1. beta1-Cu3Al (Fm-3m), uniaxially strained by +1.5% along [111]: r2SCAN average volume per atom 12 Å^3/atom
2. AuCuSb2Se4 (I-4): r2SCAN+D3(BJ) average volume per atom 28 Å^3/atom
3. PdAuZn (I4mm), biaxially strained by +0.75% in the (001) plane: HSE12s average volume per atom 15 Å^3/atom
4. Au2InAlS2Se2 (C2), biaxially strained by -2% in the (010) plane: PBEsol average volume per atom 23 Å^3/atom
5. Nb10MnRe (I4/mmm): r2SCAN average volume per atom 17 Å^3/atom
6. Ag3O (P-31m): r2SCAN+SOC average volume per atom 15 Å^3/atom; vs experimental value: volume = 15.16 Å³/atom (diffraction)
7. La5YIn2N2 (I4/mmm): r2SCAN average volume per atom 26 Å^3/atom
8. Cs2Na3H5 (C2/m): r2SCAN average volume per atom 21 Å^3/atom
9. NbVO5 (Pmn2_1), biaxially strained by +0.8% in the (001) plane: PBEsol average volume per atom 13 Å^3/atom
10. HfPdPb (F-43m): OFR2 average volume per atom 21 Å^3/atom
11. PSI (P3m1): rev-vdW-DF2 average volume per atom 25 Å^3/atom
12. ZrV5Ga2N2 (Amm2): HSE06 average volume per atom 12 Å^3/atom
13. Cd2GeSiAs4 (I-4): LDA average volume per atom 24 Å^3/atom
14. TaRuCoMg (F-43m): PET-OMat-S (machine-learned potential) average volume per atom 15 Å^3/atom
15. V5Au (Cmmm): PET-MAD-S 1.6 (machine-learned potential) average volume per atom 14 Å^3/atom
16. Hf3B4 (Immm): PBEsol average volume per atom 11 Å^3/atom
17. MgNi2Al (P4/mmm): MACE-MPA-0 (machine-learned potential) average volume per atom 13 Å^3/atom
18. zincblende AlAs (F-43m): PET-OMat-S (machine-learned potential) average volume per atom 24 Å^3/atom; vs experimental value: volume = 22.67 Å³/atom (diffraction)
19. BaPt2Cu2 (I4/mmm): optPBE-vdW average volume per atom 21 Å^3/atom
20. TeO3 (R-3c), -2% biaxial strain in the (0001) plane: HSE06 average volume per atom 11 Å^3/atom; vs experimental value: unstrained TeO3 (R-3c): volume = 11.27 Å³/atom (diffraction)
21. NiCuSn2 (P-3m1): SOGGA average volume per atom 17 Å^3/atom
22. Hf2InC MAX phase: PET-MAD-S 1.6 (machine-learned potential) average volume per atom 17 Å^3/atom
23. Rh4Pt (I4/m): MACE-MPA-0 (machine-learned potential) average volume per atom 14 Å^3/atom
24. CaMgSb (I4/mmm): r2SCAN average volume per atom 27 Å^3/atom